tetragonal AuRb₅I₄ (space group I4/mmm, no. 139), +1.5% biaxial strain in the (001) plane, other dimensions held | HISS | calculated band gap 3.56 eV
monoclinic Zn₄HgSeTe₄ (space group Cm, no. 8), +1.5% biaxial strain in the (001) plane, other dimensions held | DFT (r2SCAN) (remark: without LO-TO splitting) | highest zone-center phonon 197 cm-1
tetragonal BeMgGe₂As₄ (space group I4̄, no. 82) | DFT (r2SCAN) | elastic Debye temperature 349.5 K
Sr2OsO6 (space group P-3) | r²SCAN+D3(BJ) (remark: doubtful) | electron effective mass 1.02 m_e
AlInV2O8 (space group C2/m) | DFT-PBEsol | mean lattice thermal conductivity at 300 K 10.64 W/(m K) | mean lattice thermal conductivity at 300 K with a single isotope of each element 10.65 W/(m K)
cubic CuAgSb (space group F4̄3m, no. 216), -4.5% biaxial strain in the (001) plane | PET-OMAD-S (machine-learned potential) | lowest optical phonon at the zone centre (negative if imaginary) 87.30 cm⁻¹
rhombohedral Cd₅S₂Se₂Te (space group R3m, no. 160) | DFT (r2SCAN) | lowest optical phonon at the zone centre (negative if imaginary) 38.25 cm⁻¹
trigonal Zn₂BeCaS₄ (space group P3m1, no. 156) | LC-ωPBE | calculated smallest direct gap 8.230 eV
rhombohedral AlGaS₃ (space group R32, no. 155) | DFT (r2SCAN) | formation energy -0.92 eV/atom
rhombohedral SrBaKRbBr₆ (space group R3, no. 146) | DFT (r2SCAN) (remark: doubtful) | hole mass (harmonic mean over directions) 1.528 m_e
CdSnO3 (space group C2/m) | rVV10 | calculated smallest direct gap 0.521 eV [observed: CdSnO3 (Pnma): band gap = 3.0 eV (powder)]
ZnSe (space group P63/mmc) | rSCAN | density of states within about 0.2 eV of the Fermi level 0.080 states/eV per atom | energy relative to the zinc blende structure 339.8 meV/atom
rhombohedral MnTlF₆ (space group R3̄, no. 148) | rMS-RPBEl | density of states within about 0.2 eV of the Fermi level 0.277 states/eV per atom | spin polarisation near the Fermi level 99.31 % | largest spin moment on one atom 3.569 μB
Y3TaN4 (space group Cmmm) | hybrid DFT (HSE06) | calculated band gap 0.00 eV
Rh2AgZn3 (space group P4/mmm) | DFT-PBEsol | formation energy -0.31 eV/atom
rhombohedral MgRbH₃ (space group R3̄m, no. 166) | HSE06+BSE | binding energy of the lowest direct exciton 0.581 eV | refractive index at 589 nm with excitons 2.038
cubic CuRuHf₂ (space group Fm3̄m, no. 225), -0.8% uniaxial strain along [110] | hybrid DFT (HSE06) | volume 17.0 Å³/atom
triclinic VRbOBrCl₃ (space group P1, no. 1) | PET-OMat-S (machine-learned potential) (remark: doubtful: it relaxed to a cell whose proportions differ from the given one's by over 8%) | highest zone-centre vibration of the computed cell 999.4 cm⁻¹ | energy of mixing from RbVOBr4 and RbVOCl4 in the C2 structure 1.165 meV/atom
trigonal Lu₃As₂S (space group P3̄m1, no. 164) | MACE-MPA-0 (machine-learned potential) (remark: without LO-TO splitting) | highest zone-center phonon 243 cm-1
rhombohedral Zn₅Cd₂Te₇ (space group R3m, no. 160) | mBEEF | calculated band gap 1.30 eV
tetragonal Ca₂SrSi (space group P4/mmm, no. 123) | HSE12s | lowest optical phonon at the zone centre (negative if imaginary) 58.65 cm⁻¹
monoclinic BiYNa₂TeSe₃ (space group Pm, no. 6) | DFT-PBEsol (remark: doubtful) | hole mass (harmonic mean over directions) 0.809 m_e
orthorhombic Cd₂MgSSe₂ (space group Immm, no. 71) | DFT (r2SCAN) | volume 21.4 Å³/atom
rhombohedral YCaSe₂ (space group R3̄m, no. 166) | r²SCAN+SOC | volume 24.7 Å³/atom
rhombohedral YLi₂RbCl₆ (space group R3̄, no. 148), at 2 GPa | SG4 | lowest optical phonon at the zone centre (negative if imaginary) 52.53 cm⁻¹ | mean electronic relative permittivity 2.701 | long-wavelength refractive index (mean over directions) 1.643 | birefringence (extraordinary less ordinary index) -0.101
tetragonal Al₃NiCo₂ (space group P4/mmm, no. 123), on the lattice of Co2PtAl3 | TPSS | density of states within about 0.2 eV of the Fermi level 0.376 states/eV per atom
tetragonal Bi₂Pd₄Zr₃As₂ (space group I4̄2m, no. 121) | HISS | volume 21.8 Å³/atom
tetragonal SnVZr (space group P4/nmm, no. 129) | DFT-PBEsol (remark: without LO-TO splitting) | highest zone-center phonon 298 cm-1
trigonal Pt₃S₂Se₂Te₂ (space group P3m1, no. 156) | rVV10 (remark: without LO-TO splitting) | highest zone-center phonon 267 cm-1
ScLiSe2 (space group R3m) | DFT (r2SCAN) (remark: without LO-TO splitting) | highest zone-center phonon 420 cm-1
orthorhombic Cd₂ZnBeSeTe₃ (space group Amm2, no. 38) | DFT (r2SCAN) | mean distance from Cd to its 4 nearest neighbours 2.768 Å
rhombohedral AlZnAsS (space group R3m, no. 160) | MS-B86bl | hole mass (harmonic mean over directions) 0.303 m_e